First-principles data

1. MoW (space group R-3m), P = 6 GPa: GGA-PBE N(E) within ~0.2 eV of EF 0.762 states/eV per atom, average Fermi velocity 6.796 10⁵ m/s
2. GaSbTe3 (space group Immm): DFT-LDA N(E) within ~0.2 eV of EF 0.390 states/eV per atom
3. delta-WC, (0001) in-plane biaxial strain of -1%: r²SCAN N(E) within ~0.2 eV of EF 0.146 states/eV per atom
4. Ni (space group Fm-3m): GGA-PBE N(E) within ~0.2 eV of EF 1.594 states/eV per atom, average Fermi velocity 2.928 10⁵ m/s, spin polarisation near the Fermi level -78.59 %, maximum atom-resolved spin moment 0.650 Bohr magnetons, modulus of rigidity (Hill average) 95.75 GPa, Hill-averaged Young's modulus 247.5 GPa [experiment: ordered moment 0.6 μB (for Ni, reduced to saturation at 0 K), shear modulus 80 GPa, Young's modulus 207 GPa (fcc, average)]
5. Ni4PtFeMn2 (space group Pmm2), (010) in-plane biaxial strain of +1.5%: r²SCAN N(E) within ~0.2 eV of EF 0.605 states/eV per atom, spin polarisation near the Fermi level -42.10 %, maximum atom-resolved spin moment 3.665 Bohr magnetons
6. Al6NiCoRu (space group P3m1): GGA-PBE N(E) within ~0.2 eV of EF 0.542 states/eV per atom
7. B2 CdSc (space group Pm-3m): rev-vdW-DF2 N(E) within ~0.2 eV of EF 1.081 states/eV per atom, average Fermi velocity 3.243 10⁵ m/s, modulus of rigidity (Hill average) 32.57 GPa, Hill-averaged Young's modulus 84.70 GPa, elastic tensor component C11 88.06 GPa, elastic tensor component C12 61.95 GPa
8. Ga2RhRu (space group P4/mmm): GGA-PBEsol N(E) within ~0.2 eV of EF 0.352 states/eV per atom, average Fermi velocity 6.042 10⁵ m/s
9. NiCoRu2 (space group R-3m), (11-20) in-plane biaxial strain of -1.2%: revPBE N(E) within ~0.2 eV of EF 1.256 states/eV per atom, average Fermi velocity 3.581 10⁵ m/s, spin polarisation near the Fermi level -4.30 %, maximum atom-resolved spin moment 1.063 Bohr magnetons
10. AlB2-type VB2 (space group P6/mmm), +0.8% uniaxial strain along [1-100]: WC N(E) within ~0.2 eV of EF 0.411 states/eV per atom, average Fermi velocity 4.833 10⁵ m/s
11. δ-WN (space group P-6m2), +2% biaxial (0001) strain at constant perpendicular cell length: SCAN N(E) within ~0.2 eV of EF 0.482 states/eV per atom, average Fermi velocity 7.383 10⁵ m/s
12. MnAgK2F6 (space group Fm-3m): PW91 N(E) within ~0.2 eV of EF 0.209 states/eV per atom, spin polarisation near the Fermi level 100 %, maximum atom-resolved spin moment 3.728 Bohr magnetons
13. CsCl-type AuY: rSCAN N(E) within ~0.2 eV of EF 0.531 states/eV per atom, average Fermi velocity 6.816 10⁵ m/s
14. RuNiGe2 (space group P21/m): GGA-PBE N(E) within ~0.2 eV of EF 0.409 states/eV per atom
15. Sn2Cu3Pd3 (space group R-3m), P = 4 GPa: GGA-PBE N(E) within ~0.2 eV of EF 0.307 states/eV per atom
16. Pb2Ge5C (space group P3m1), lattice parameters set to Sn2Ge5C values: GGA-PBE N(E) within ~0.2 eV of EF 0.293 states/eV per atom